Simulation summary

Cd₂HgZnS₄ in P3m1, biaxial ε∥ = -0.8%, (0001) plane / DFT-PBE / volume: 24.5 Å³/atom
PbSnSTe in R3m, biaxial ε∥ = +2.4%, (11-20) plane / revPBE / volume: 32.5 Å³/atom
CaAgAs in P-62m, biaxial ε∥ = +0.8%, (0001) plane / DFT-PBE / volume: 22.1 Å³/atom [lab value: unstrained CaAgAs (P-62m): volume 21.32 Å³/atom (diffraction)]
Ti₃Nb₂Al₃ in P6₃/mcm / DFT-PBEsol / volume: 16.9 Å³/atom